Simulation summary

rhombohedral GdAu3Al7 (R-3c)
functional: r2SCAN
mean atomic volume: 18 Å3/atom
experiment: volume 17.76 Å³/atom (diffraction)

C2Si (P3m1), -1.2% biaxial strain in the (0001) plane
functional: Tersoff (force field)
mean atomic volume: 9 Å3/atom

In6GaAlN8 (P3m1), -1.5% biaxial strain in the (0001) plane
functional: MACE-MPA-0 (machine-learned potential)
mean atomic volume: 14 Å3/atom

PbHfO3 (I4/m)
functional: PBEsol
mean atomic volume: 17 Å3/atom
experiment: PbHfO3 (Pbam): volume 14.10 Å³/atom (100 K, diffraction)

tetragonal Hf2Si2SeS (P4mm), uniaxial [001] strain of +1%
functional: MACE-MPA-0 (machine-learned potential)
mean atomic volume: 17 Å3/atom

tetragonal Fe3CoPdNi (P4mm)
functional: PBEsol
mean atomic volume: 12 Å3/atom

zincblende cadmium sulphide (F-43m)
functional: PBE
mean atomic volume: 26 Å3/atom
experiment: volume 24.81 Å³/atom (diffraction)

orthorhombic NiCo3Si8 (Cmmm)
functional: PBE
mean atomic volume: 13 Å3/atom